Calculated properties

Task: estimate the HSE12s+SOC result for Cs2Al2P2S [C2/m] (-2% biaxial strain in the (001) plane) (remark: without LO-TO splitting).
Answer: highest optical phonon frequency at Γ 466 cm⁻¹

Task: estimate the BLYP+U result for AlVO4 [No. 216] (biaxially strained by +2% in the (001) plane) (remark: without LO-TO splitting).
Answer: highest optical phonon frequency at Γ 984 cm⁻¹

Q: What does PBEsol give for LuCuO2 [R-3m]?
A: The εs is 11.

Q: What does r2SCAN give for Al7PAs4Sb2 [No. 160]?
A: The mean atomic volume is 24 Å^3/atom.

Task: estimate the MS-B86bl result for CrRh4 [No. 139].
Answer: DOS within ~0.2 eV of EF 1.111 states/eV per atom

As measured, B (R-3m) at ambient pressure has a volume of 7.32 Å³/atom (diffraction).
Q: What does r2SCAN give for α-B (at 5 GPa)?
A: The mean atomic volume is 7 Å^3/atom.

Measurements on KNbO3 (Amm2) find a refractive index of 2.2 (single crystal, at 633 nm).
Q: What does HSE06+BSE give for KNbO3 [No. 148]?
A: The Eb (lowest direct exciton) is 1.336 eV, the E_opt (first bright exciton) is 4.464 eV and the index of refraction n at a wavelength of 589 nm accounting for electron-hole attraction is 2.071.

Task: estimate the PBEsol+U result for Zr3TiO [No. 221].
Answer: lowest zone-center optical phonon frequency (negative if imaginary) 163.4 cm⁻¹

Task: estimate the r2SCAN result for ZrSc3Fe2Pd2 [No. 107].
Answer: ΔEf -0.4 eV atom⁻¹

Task: estimate the PBEsol result for Sr2Lu2Cu2Se3S3 [Cm] (+3% uniaxial strain along [010], other dimensions held).
Answer: total energy per atom referenced to zero strain 7.843 meV per atom and σ (uniaxial, tension positive) 3.786 GPa

Q: What does SevenNet-l3i5 (machine-learned potential) give for CaTl2Cl4 [C2/m]?
A: The bulk modulus B0 is 13 GPa.

Task: estimate the PBEsol result for ZrCu2Cd [Fm-3m].
Answer: ΔEf -0.2 eV atom⁻¹

Task: estimate the PBEsol result for Cs5AuO2Te [No. 123].
Answer: lowest zone-center optical phonon frequency (negative if imaginary) 31.36 cm⁻¹

Q: What does r2SCAN give for RbGaC2O6 [R-3]?
A: The mass density is 3.601 g/cm3, the mean nearest-neighbour (NN) spacing is 1.510 angstrom, the a is 4.761 angstrom, the length of lattice vector c is 19.39 angstrom and the average of the 6 shortest interatomic distances from the Ga site is 1.972 angstrom.

Q: What does optPBE-vdW give for La4Sc [No. 87]?
A: The DOS within ~0.2 eV of EF is 1.728 states/eV per atom.

Q: What does PET-MAD-S 1.6+D3(BJ) (machine-learned potential) give for ZnCd2Al3Bi3Te3 [No. 8]?
A: The bulk modulus B0 is 44 GPa.

Q: What does HSE06 give for AgCNS [Pnnm]?
A: The theoretical direct band gap is 3.415 eV.

Task: estimate the MACE-MPA-0 (machine-learned potential) result for Sn5Se6 [C2/m].
Answer: ΔEf -0.4 eV atom⁻¹

Q: What does SOGGA give for Li5PS [No. 123]?
A: The bulk modulus B0 is 45 GPa.

Q: What does rVV10 give for MgV2F6 [No. 12] (remark: not the ground state; doubtful)?
A: The hole effective mass (harmonic mean over directions) is 5.683 mₑ.

Task: estimate the r2SCAN result for ordered Hf0.5Ti0.5Ru [No. 123].
Answer: ΔEf -0.8 eV atom⁻¹

Q: What does GFN1-xTB (tight binding) give for ordered AlP0.75As0.25 [No. 38] (-4.5% (010) biaxial strain, out-of-plane dimension fixed)?
A: The total energy per atom referenced to zero strain is 50.77 meV per atom and the average in-plane stress (σxx + σyy)/2 (tensile > 0) is -9.343 GPa.

Q: What does r2SCAN+D3(BJ) give for NbMoS3Se [No. 156] (-1.5% uniaxial deformation along [11-20]) (remark: without LO-TO splitting)?
A: The highest optical phonon frequency at Γ is 430 cm⁻¹.

Task: estimate the r2SCAN result for Sc4Co [No. 87] (remark: without LO-TO splitting).
Answer: highest optical phonon frequency at Γ 235 cm⁻¹